r2SCAN+U run on MoIBr₂ in Cmcm finished: formation energy = -0.74 eV per atom
PBE run on Sc2H in Pn-3m finished: formation energy = -0.29 eV per atom
r²SCAN run on CsZr₂Se₆ in Immm finished: calculated density = 5.43 g/cm³, energy above the convex hull of competing phases = 12 meV per atom, energy of cohesion = 4.39 eV per atom, electronic density of states at the Fermi level N(EF) = 0.07 per eV per atom
the Hubbard-I limit (on PBEsol, with multiplets scaled to measurement) run on EuTaWO6 in P4mm finished: valence of the f ion in the Hubbard-I limit = 2